First-principles data

At the PBEsol level, CrB-type TaB (remark: without LO-TO splitting) shows a maximum zone-center phonon frequency (no LO-TO splitting) of 613 cm^-1. According to PET-OMAD-S (machine-learned potential), MoP2 [C2/m] (on the lattice of NbP2) (remark: without LO-TO splitting) has a maximum zone-center phonon frequency (no LO-TO splitting) of 373 cm^-1. At the MACE-MPA-0 (machine-learned potential) level, Co3Ga2Ge [Cmmm] (+3.6% shear deformation between [100] and [001]) (remark: without LO-TO splitting) shows a maximum zone-center phonon frequency (no LO-TO splitting) of 252 cm^-1. When unstrained HfO2 (P21/c) is measured, the highest zone-centre phonon is 773 cm⁻¹ (Raman scattering). At the PBEsol level, OII-HfO2 (uniaxial [010] strain of -1%) (remark: without LO-TO splitting) shows a maximum zone-center phonon frequency (no LO-TO splitting) of 693 cm^-1. At the PBEsol level, Mn2C [Pnnm] (remark: without LO-TO splitting) shows a maximum zone-center phonon frequency (no LO-TO splitting) of 721 cm^-1. According to PBEsol, Ba4AuGa [P4/mmm] (remark: without LO-TO splitting) has a maximum zone-center phonon frequency (no LO-TO splitting) of 113 cm^-1. At the rVV10 level, Au2BrI [P-421m] (remark: without LO-TO splitting) shows a maximum zone-center phonon frequency (no LO-TO splitting) of 213 cm^-1. According to r²SCAN, Ba2SrMg2P4 [C2/m] (remark: without LO-TO splitting) has a maximum zone-center phonon frequency (no LO-TO splitting) of 393 cm^-1. At the PET-OMat-S (machine-learned potential) level, YAgSe2 [P2_12_12_1] (remark: without LO-TO splitting) shows a maximum zone-center phonon frequency (no LO-TO splitting) of 215 cm^-1. According to PBEsol, DyPdBi [F-43m] (remark: not the ground state; without LO-TO splitting) has a maximum zone-center phonon frequency (no LO-TO splitting) of 136 cm^-1. According to rev-vdW-DF2, tetrarooseveltite (BiAsO4) (remark: without LO-TO splitting) has a maximum zone-center phonon frequency (no LO-TO splitting) of 761 cm^-1. At the PBEsol level, BaCdO2 [P3_121] (cell parameters taken from BaZnO2) (remark: without LO-TO splitting) shows a maximum zone-center phonon frequency (no LO-TO splitting) of 671 cm^-1. According to HSE06, TiAg5 [P4/mmm] (remark: doubtful: a missing or small moment may come from starting with too little spin, or none; without LO-TO splitting) has a maximum zone-center phonon frequency (no LO-TO splitting) of 208 cm^-1. At the PBEsol level, La2Br4ICl [Amm2] (remark: without LO-TO splitting) shows a maximum zone-center phonon frequency (no LO-TO splitting) of 216 cm^-1. According to r2SCAN+D3(BJ)-ATM, BeInAlTeSe3 [P1] (P = 6 GPa) (remark: without LO-TO splitting) has a maximum zone-center phonon frequency (no LO-TO splitting) of 521 cm^-1. At the HSE06 level, Zr3W2 [I4/mmm] (remark: without LO-TO splitting) shows a maximum zone-center phonon frequency (no LO-TO splitting) of 223 cm^-1. In experiments on YTaO4 (C2/c) at ambient pressure, the highest zone-centre phonon is 825 cm⁻¹ (powder, Raman at room temperature). At the HSE06 level, M-YTaO4 [C2/c] (P = 3 GPa) (remark: without LO-TO splitting) shows a maximum zone-center phonon frequency (no LO-TO splitting) of 839 cm^-1. According to PET-OMAD-S (machine-learned potential), AgCuBi [I4mm] (remark: without LO-TO splitting) has a maximum zone-center phonon frequency (no LO-TO splitting) of 145 cm^-1. According to MACE-MPA-0 (machine-learned potential), InB4P3As2 [R3m] (P = 6 GPa) (remark: without LO-TO splitting) has a maximum zone-center phonon frequency (no LO-TO splitting) of 663 cm^-1. At the HSE06 level, LiOsF6 [R-3] (remark: without LO-TO splitting) shows a maximum zone-center phonon frequency (no LO-TO splitting) of 712 cm^-1. According to HSE06+D3(BJ), YBiO2I2 [P4mm] (remark: without LO-TO splitting) has a maximum zone-center phonon frequency (no LO-TO splitting) of 490 cm^-1. According to PET-OMat-S (machine-learned potential), Ni5Ag [Cmmm] (cell parameters taken from Ni5In) (remark: without LO-TO splitting) has a maximum zone-center phonon frequency (no LO-TO splitting) of 249 cm^-1. According to MACE-MPA-0 (machine-learned potential), Pb4Zn2SnTe7 [R3m] (remark: without LO-TO splitting) has a maximum zone-center phonon frequency (no LO-TO splitting) of 143 cm^-1. According to HSE03, C54 TiGe2 [Fddd] (remark: without LO-TO splitting) has a maximum zone-center phonon frequency (no LO-TO splitting) of 318 cm^-1.